Computed values

With SevenNet-l3i5+D3(BJ) (machine-learned potential), we obtain for CaClI (C2/m) (-1.5% strain applied along the [001] axis) (remark: without LO-TO splitting) a highest-frequency Γ mode without LO–TO splitting of 233 1/cm.
Calculations on the barium nickel tin oxide BaNi2Sn2O7 (I4/mmm) with DFT (r2SCAN) (remark: not the ground state; without LO-TO splitting) yield a highest-frequency Γ mode without LO–TO splitting of 729 1/cm.
With DFT (r2SCAN), we obtain for the sodium mercury gallium sulfide NaHg2GaS4 (I-42m) (remark: without LO-TO splitting) a highest-frequency Γ mode without LO–TO splitting of 348 1/cm.
Calculations on Al5As2Sb3 (R-3m) ((11-20)-plane biaxial strain: -1%) with DFT (r2SCAN) (remark: without LO-TO splitting) yield a highest-frequency Γ mode without LO–TO splitting of 294 1/cm.
With DFT (PBEsol), we obtain for In2Al2N2PAs (Pmm2) ((100) plane strained biaxially by +2%, remaining dimensions unchanged) (remark: without LO-TO splitting) a highest-frequency Γ mode without LO–TO splitting of 543 1/cm.
With DFT (PBEsol), we obtain for InGaAlSb3 (Cc) (remark: without LO-TO splitting) a highest-frequency Γ mode without LO–TO splitting of 309 1/cm.
With MEAM (force field), we obtain for L10 PtCo (P4/mmm) (remark: without LO-TO splitting) a highest-frequency Γ mode without LO–TO splitting of 222 1/cm.
With DFT (PBEsol), we obtain for copper selenophosphate (P-43m) (remark: without LO-TO splitting) a highest-frequency Γ mode without LO–TO splitting of 308 1/cm.
Calculations on the strontium cobalt gold phosphide Sr2CoAuP2 (P-6m2) with HISS (remark: doubtful: the run may have ended in a false, metastable or unconverged electronic or spin state; without LO-TO splitting) yield a highest-frequency Γ mode without LO–TO splitting of 267 1/cm.
With DFT (PBEsol), we obtain for ScRhZn4 (F-43m) (remark: without LO-TO splitting) a highest-frequency Γ mode without LO–TO splitting of 349 1/cm.
With HISS, we obtain for Cd2YSbO6 (R3) (in the unit cell of YCd2BiO6) (remark: without LO-TO splitting) a highest-frequency Γ mode without LO–TO splitting of 710 1/cm.
With DFT (r2SCAN), we obtain for Sr2RuGa (R3m) (remark: without LO-TO splitting) a highest-frequency Γ mode without LO–TO splitting of 246 1/cm.
With r2SCAN+D4, we obtain for strontium selenate (I4_1/a) ((001)-plane biaxial strain: -2.25%) (remark: without LO-TO splitting) a highest-frequency Γ mode without LO–TO splitting of 898 1/cm.
With DFT (PBEsol), we obtain for iron(II) telluride (Fm-3m) (remark: not the ground state; without LO-TO splitting) a highest-frequency Γ mode without LO–TO splitting of 161 1/cm.
In experiments on unstrained Nb2O5 (N, C2/m), the highest zone-centre phonon is 995 cm⁻¹ (298 K). With DFT (PBEsol), we obtain for R-niobium(V) oxide (C2/m) (-2% strain applied along the [001] axis) (remark: without LO-TO splitting) a highest-frequency Γ mode without LO–TO splitting of 807 1/cm.
In experiments on InAs (P63mc), the highest zone-centre phonon is 217.2 cm⁻¹ (nanostructure, 78 K, Raman scattering). Calculations on 2H-indium(III) arsenide ((0001)-plane biaxial strain: -1.5%) with DFT (r2SCAN) (remark: without LO-TO splitting) yield a highest-frequency Γ mode without LO–TO splitting of 219 1/cm.
Calculations on the rubidium potassium sodium phosphide RbK3Na2P2 (P3m1) with DFT (PBEsol) (remark: without LO-TO splitting) yield a highest-frequency Γ mode without LO–TO splitting of 179 1/cm.
Calculations on intermetallic Hf2CrIn (P4/mmm) (uniaxially strained by +2.4% along [100], zero transverse strain) with hybrid DFT (HSE06) (remark: doubtful: differences from other cells or methods may come from unequal k-meshes, smearings or other settings; without LO-TO splitting) yield a highest-frequency Γ mode without LO–TO splitting of 233 1/cm.
In experiments on CuInS2 (I-42d), the highest zone-centre phonon is 328 cm⁻¹ (infrared spectroscopy). With DFT (r2SCAN), we obtain for roquesite (copper indium sulfide) (remark: without LO-TO splitting) a highest-frequency Γ mode without LO–TO splitting of 320 1/cm.
With DFT (PBEsol), we obtain for Zn2MnBa2As2O2 (I4/mmm) (remark: without LO-TO splitting) a highest-frequency Γ mode without LO–TO splitting of 376 1/cm.
With PET-MAD-S 1.6 (machine-learned potential), we obtain for Ti (P6/mmm) (-1.5% uniaxial strain along [0001]) (remark: without LO-TO splitting) a highest-frequency Γ mode without LO–TO splitting of 223 1/cm.
With PET-OMat-S (machine-learned potential), we obtain for the barium magnesium bismuth oxide Ba2Mg2Bi2O (P6_3/mmc) (remark: without LO-TO splitting) a highest-frequency Γ mode without LO–TO splitting of 608 1/cm.
With hybrid DFT (HSE06), we obtain for Cd5STe4 (R3m) (remark: without LO-TO splitting) a highest-frequency Γ mode without LO–TO splitting of 268 1/cm.
With DFT (PBEsol), we obtain for intermetallic RhIn2 (Cmc2_1) (+3% strain applied along the [001] axis) (remark: without LO-TO splitting) a highest-frequency Γ mode without LO–TO splitting of 227 1/cm.
Calculations on AgGeSeS2 (C2/m) with r2SCAN+D3(BJ) (remark: without LO-TO splitting) yield a highest-frequency Γ mode without LO–TO splitting of 406 1/cm.
With r2SCAN+D3(BJ)-ATM, we obtain for the silver scandium fluoride Ag2ScF5 (Immm) (remark: without LO-TO splitting) a highest-frequency Γ mode without LO–TO splitting of 528 1/cm.
With EAM (force field), we obtain for intermetallic Ta4Mo (R-3m) (remark: without LO-TO splitting) a highest-frequency Γ mode without LO–TO splitting of 186 1/cm.
With PET-OMat-S (machine-learned potential), we obtain for intermetallic VW2Mo5 (I4/mmm) (remark: without LO-TO splitting) a highest-frequency Γ mode without LO–TO splitting of 264 1/cm.
Calculations on intermetallic NbRu2Ga (Fm-3m) (in the unit cell of VRu2Ga) with hybrid DFT (HSE06) (remark: without LO-TO splitting) yield a highest-frequency Γ mode without LO–TO splitting of 294 1/cm.
With DFT (r2SCAN), we obtain for BaBiAsO6 (P312) (remark: without LO-TO splitting) a highest-frequency Γ mode without LO–TO splitting of 658 1/cm.
With DFT (r2SCAN), we obtain for Au2HgGeS2Se2 (C2) (remark: without LO-TO splitting) a highest-frequency Γ mode without LO–TO splitting of 382 1/cm.
With DFT (r2SCAN), we obtain for Li2Al2SeS3 (C2) (remark: without LO-TO splitting) a highest-frequency Γ mode without LO–TO splitting of 435 1/cm.